1. NbTi7N8 (C2/m, #12): GGA-PBEsol atomic volume 9 Å3/atom
2. CoRuNb (Imma, #74): PET-OMat-S (machine-learned potential) atomic volume 14 Å3/atom
3. InGa2Al3N6 (Cm): GGA-PBE atomic volume 12 Å3/atom
4. SnGeSSe (R3m, #160): GGA-PBE atomic volume 24 Å3/atom
5. Al7As4Sb3 (R3m, #160), +1% biaxial strain in the (0001) plane: GGA-PBE atomic volume 27 Å3/atom
6. Ni8CoFe2Mn (P4/mmm, #123), -1.5% uniaxial strain along [001]: PET-OMat-S (machine-learned potential) atomic volume 11 Å3/atom
7. demicheleite-(I) (BiSI): r²SCAN+rVV10 atomic volume 31 Å3/atom [expt.: volume = 29.62 Å³/atom (diffraction)]
8. CuSnCdO3 (Pmm2, #25): GGA-PBE atomic volume 18 Å3/atom
9. Al5Cu4Co3 (Cmm2, #35): SevenNet-0 (machine-learned potential) atomic volume 13 Å3/atom
10. CuPt-ordered GaP0.5As0.5: GGA-PBE atomic volume 22 Å3/atom
11. WAlN2 (P3m1), -1.5% biaxial strain in the (0001) plane: SevenNet-0 (machine-learned potential) atomic volume 11 Å3/atom
12. Ta2LuYO8 (P2, #3): LDA atomic volume 12 Å3/atom